formula & space group & system & method & remark & result & experiment \\
\hline
Nb$_2$WMo$_2$ & #12 & - & DFT-PBEsol & - & N(E) within ~0.2 eV of E$_F$ 0.527 states/eV per atom & - \\
Fe2TeO6 & P42/mnm & - & DFT-r2SCAN & not the ground state & N(E) within ~0.4 eV of E$_F$ 0.051 states/eV per atom; degree of spin polarisation around E$_F$ 0.90 %; largest local spin magnetic moment μ$_{spin}$ 3.969 Bohr magnetons & ordered moment 4.19 μB (powder, for Fe, 4.2 K, neutron diffraction) \\
zirconium triselenide & #11 & nanosheet, 1 ML & PBE+D3(BJ) & - & EA 4.94 eV & - \\
beryllium & #194 & (11-20) surface plane, 10.2 Å thick & DFT-PBE & - & avg. NN distance r$_{NN}$ 2.176 Å; film thickness t from the outermost nuclear positions 8.899 Å; smallest interatomic separation 2.160 Å & - \\
Sc$_2$Al & #194 & (10-10) surface plane, 8.4 Å thick & DFT (LDA) & doubtful: it includes the strain energy of another functional's geometry & surface energy 1.74 J m-2 & - \\
ordered Ga$_{0.5}$Al$_{0.5}$P & #160 & (11-20) surface plane, 5.8 Å thick & LAK & - & E$_{vac}$ − E$_{VBM}$ 5.90 eV & - \\
ordered Mg$_{0.5}$Zn$_{0.5}$Se$_{0.25}$Te$_{0.75}$ & #25 & - & WC & - & atomic volume 29.5 Å^3/atom & - \\
Sn$_3$PbSe$_2$S$_2$ & #123 & - & DFT-PBEsol & - & E$_f$ -0.45 eV atom⁻¹ & - \\
titania(B) & #12 & (100) surface plane, 11.5 Å thick & DFT-r2SCAN & - & EA 4.61 eV & TiO2 (phase not stated): electron affinity 3.9 eV \\
ordered In$_{0.8}$Ga$_{0.2}$P$_{0.6}$As$_{0.4}$ & #1 & - & PBE+D3(BJ) & - & atomic volume 25.8 Å^3/atom & - \\
rock-salt ZnO & Fm-3m & (110) surface, 6.1 Å film & DFT-PBEsol & doubtful: it includes the strain energy of another functional's geometry & surface energy 1.51 J m-2 & - \\
nickel ditelluride & #12 & - & PBE+D3(BJ) & - & N(E) within ~0.4 eV of E$_F$ 0.541 states/eV per atom; ħω_p (directional average) 5.449 eV; ρ$_{0λ}$ averaged over transport directions 12.29 10⁻¹⁶ Ω m² & - \\
AuSb2 & Pa-3 & Bi substituting for Sb, 1 in 16 & DFT-PBEsol & - & N(E) within ~0.4 eV of E$_F$ 0.407 states/eV per atom & - \\
LiPt$_6$Pd & #123 & neutral Pt vacancy (next to 4 Pd and 8 Pt), 32 atoms/cell & DFT-PBE & - & N(E) within ~0.4 eV of E$_F$ 1.107 states/eV per atom & - \\
WRe$_2$O$_9$ & #123 & - & DFT-PBEsol & - & E$_f$ -1.84 eV atom⁻¹ & - \\
AgTaS$_3$ & #62 & Ca incorporated on the Ag sublattice, with 25% calcium & DFT-PBEsol & doubtful & total spin magnetic moment of the cell 0.161 Bohr magnetons; largest local spin magnetic moment μ$_{spin}$ 0.082 Bohr magnetons & - \\